As measured, Li3Sb (Fm-3m) has a smallest direct gap of 3.1 eV (film, optical). With HSE06@PBE, we obtain for Li₃Sb (trilithium antimonide) [Fm-3m, No. 225] (-1% uniaxial strain along [111]) a computed direct gap E_g,dir of 3.055 eV.